We ran r²SCAN+D3(BJ) on Ta2VCu (P42/mmc, #131) and found that its magnetic moment is 0.3 μ_B/atom.
When Ni5Sn (Cmmm, #65) is calculated with r²SCAN-L, the magnetic moment is 0.2 μ_B/atom.
When fct FePt is calculated with DFT-HSE06, the magnetic moment is 1.9 μ_B/atom. Experiment gives it a net moment of 1.7 μB/atom.
When L12 TiCo3 (Pm-3m, #221) (+1.5% biaxial strain in the (001) plane, other dimensions held) is calculated with DFT-PBEsol, the magnetic moment is 0.7 μ_B/atom.
We ran DFT-PBEsol on BaVZnF6 (P312, #149) and found that its magnetic moment is 0.3 μ_B/atom.
When Ni4Ag (R-3m) (on the lattice of Pd4Ag) is calculated with HISS, the magnetic moment is 0.9 μ_B/atom.
We ran DFT (LDA) on Mn3Co4Zn (R-3m, #166) and found that its magnetic moment is 1.4 μ_B/atom.
When L12 Ni3In (+2% uniaxial strain along [110], other dimensions held) is calculated with DFT (LDA), the magnetic moment is 0.2 μ_B/atom.
We ran DFT-r2SCAN on Fe6BGe2 (P-62m, #189) and found that its magnetic moment is 1.5 μ_B/atom.
When FeNi2S4 (C2/m, #12) (on the lattice of FeNi2Se4) is calculated with DFT-r2SCAN, the magnetic moment is 0.9 μ_B/atom.
When NbCoNiSi2 (I-4m2, #119) is calculated with HSE12, the magnetic moment is 0.4 μ_B/atom.
When CrNi5 (P4/mmm, #123) is calculated with r²SCAN+rVV10, the magnetic moment is 0.6 μ_B/atom.
We ran AM05 on Mn2RhIn (F-43m, #216) (remark: not the ground state) and found that its magnetic moment is 1.9 μ_B/atom.
We ran rev-vdW-DF2 on Zr2VMo (R-3m, #166) and found that its magnetic moment is 0.0 μ_B/atom.
When LiRuP2O6 (R3, #146) is calculated with DFT-HSE06 (remark: doubtful: it relaxed to a cell whose proportions differ from the given one's by over 8%), the magnetic moment is 0.1 μ_B/atom.
When Li4Co (I4/m, #87) is calculated with DFT-PBEsol, the magnetic moment is 0.3 μ_B/atom.